- Cu1 In1 Ni1 (space group F-43m): PBEsol+DMFT largest long-lived d-shell local moment in the paramagnetic state 0.055 Bohr magnetons, largest instantaneous d-shell magnetic moment 0.939 Bohr magnetons, quasiparticle mass enhancement 1/Z 1.186
- RbCaH3 (space group Pm-3m): PBEsol atomic volume 17.9 Å³/atom [observed: volume 18.80 Å³/atom (diffraction)]
- Rh9 Ta2 Zr1 (space group P-3m1), +2% uniaxial deformation along [11-20], cell otherwise fixed: LDA DOS near EF (about ±0.4 eV) 0.746 states/eV per atom
- palladium tetrafluoride (PdF4) (space group Fdd2), (001) in-plane biaxial strain of +1.6%: r2SCAN+D3(BJ)-ATM (remark: doubtful) mean electronic dielectric constant ε∞ 4.145, n∞ (orientational average) 2.036